## AuAg2 (P-3m1), In substituting for Ag, 12.5% In
PBE results
DOS near E<sub>F</sub> (about ±0.4 eV): 0.268 states/eV per atom

## NiAs-type PtSn, Ga<sub>Pt</sub>, 1 of 16 replaced
PBEsol results
DOS near E<sub>F</sub> (about ±0.4 eV): 0.399 states/eV per atom

## rhombohedral Ti<sub>2</sub>CN (R-3m), Mo<sub>Ti</sub>, 7.14% Mo doping
PBEsol results
DOS near E<sub>F</sub> (about ±0.4 eV): 0.311 states/eV per atom

## orthorhombic intermetallic RuCuAl (Fmmm), neutral V<sub>Cu</sub>, 24-atom host supercell
r2SCAN+SOC results
DOS near E<sub>F</sub> (about ±0.4 eV): 0.618 states/eV per atom

## tetragonal copper zinc lead sulfide Cu<sub>2</sub>ZnPbS<sub>4</sub> (I-4)
PBEsol results
remark: doubtful: the average over energy may be far from the value at the Fermi level itself, and can even change the other way
DOS near E<sub>F</sub> (about ±0.4 eV): 0.345 states/eV per atom

## triclinic platinum lead oxide Pt<sub>2</sub>PbO<sub>4</sub> (P-1)
PBEsol results
remark: doubtful
DOS near E<sub>F</sub> (about ±0.4 eV): 0.295 states/eV per atom

## monoclinic calcium lanthanum copper germanide CaLaCu<sub>4</sub>Ge<sub>4</sub> (C2/m), neutral Cu<sub>i</sub>, 30-atom host supercell
PBE results
DOS near E<sub>F</sub> (about ±0.4 eV): 0.307 states/eV per atom

## RuPtO4 (Cmmm)
PBE results
DOS near E<sub>F</sub> (about ±0.4 eV): 0.540 states/eV per atom

## hexagonal tantalum niobium vanadium nitride TaNbVN<sub>3</sub> (P-6)
r2SCAN+rVV10 results
remark: doubtful
DOS near E<sub>F</sub> (about ±0.4 eV): 0.194 states/eV per atom

## monoclinic WMo<sub>3</sub>TeS<sub>7</sub> (Pm)
LDA results
DOS near E<sub>F</sub> (about ±0.4 eV): 0.326 states/eV per atom

## Ag
PBEsol results
DOS near E<sub>F</sub> (about ±0.4 eV): 0.278 states/eV per atom
G<sub>Hill</sub>: 35.61 GPa
Hill Young's modulus E<sub>H</sub>: 97.21 GPa
stiffness matrix element C11: 145.1 GPa
stiffness matrix element C12: 107.2 GPa
stiffness matrix element C44: 54.29 GPa
lab value: shear modulus = 28 GPa (single crystal), Young's modulus = 79 GPa (polycrystal, 291 K, worked, static or longitudinal vibrations), C11 = 124 GPa (fcc, 298 K), C12 = 93.4 GPa (fcc, 298 K), C44 = 46.1 GPa

## rhombohedral TiHfCN (R-3m)
PBE results
DOS near E<sub>F</sub> (about ±0.4 eV): 0.304 states/eV per atom

## Heusler VFe<sub>2</sub>Sn, neutral Sn<sub>Fe</sub>, 32-atom host supercell
PBEsol results
remark: not the ground state
DOS near E<sub>F</sub> (about ±0.4 eV): 0.976 states/eV per atom
spin polarisation in the vicinity of the Fermi level: 36.22 %
total spin moment per cell: 9.367 μ_B
maximum spin magnetic moment on a single atom: 1.222 μ_B

## monoclinic titanium platinum palladium silicide TiPt<sub>2</sub>PdSi<sub>4</sub> (Pm), Sb<sub>Si</sub> (site 1 of 4), 12.5% Sb doping
r2SCAN results
DOS near E<sub>F</sub> (about ±0.4 eV): 0.494 states/eV per atom

## Ta5NbN3 (Cm)
PBE results
DOS near E<sub>F</sub> (about ±0.4 eV): 0.381 states/eV per atom

## orthorhombic intermetallic FeCo<sub>3</sub>PtNi<sub>3</sub> (Pmm2), Ir<sub>Co</sub> (site 2 of 2), 16.7% Ir doping
r2SCAN results
DOS near E<sub>F</sub> (about ±0.4 eV): 0.925 states/eV per atom
spin polarisation in the vicinity of the Fermi level: -62.87 %
total spin moment per cell: 20.84 μ_B
maximum spin magnetic moment on a single atom: 3.040 μ_B

## rhombohedral Ge<sub>9</sub>Sn (R3m), neutral V<sub>Ge</sub> (site 5 of 9), 30-atom host supercell
PBEsol results
DOS near E<sub>F</sub> (about ±0.4 eV): 0.232 states/eV per atom

## hexagonal Ti<sub>2</sub>NBr (P-6m2), at a (0001) biaxial strain of -1%, indices referred to the ordered structure's axes
r2SCAN results
DOS near E<sub>F</sub> (about ±0.4 eV): 0.504 states/eV per atom

## monoclinic Si<sub>7</sub>C<sub>3</sub> (Cm), neutral V<sub>Si</sub> (site 7 of 7), 30-atom host supercell
GFN1-xTB (tight binding) results
remark: doubtful: it relaxed to a cell whose proportions differ from the given one's by over 8%
DOS near E<sub>F</sub> (about ±0.4 eV): 0.143 states/eV per atom

## rock-salt TiN (Fm-3m), Nb substituting for Ti, 12.5% Nb
r2SCAN results
DOS near E<sub>F</sub> (about ±0.4 eV): 0.398 states/eV per atom

## trigonal beryllium yttrium niobium silicide Be<sub>2</sub>YNbSi<sub>2</sub> (P-3m1), neutral V<sub>Y</sub>, 24-atom host supercell
PBEsol results
DOS near E<sub>F</sub> (about ±0.4 eV): 0.326 states/eV per atom

## AgAl6 (C2/m)
LDA results
remark: doubtful
DOS near E<sub>F</sub> (about ±0.4 eV): 0.370 states/eV per atom

## trigonal niobium aluminum nitride NbAlN<sub>2</sub> (P-3m1), at a (0001) biaxial strain of +2.4%, indices referred to the ordered structure's axes
PBE results
DOS near E<sub>F</sub> (about ±0.4 eV): 0.281 states/eV per atom

## CaF2-type CoSi<sub>2</sub>, neutral V<sub>Si</sub>, 24-atom host supercell
AM05 results
DOS near E<sub>F</sub> (about ±0.4 eV): 0.438 states/eV per atom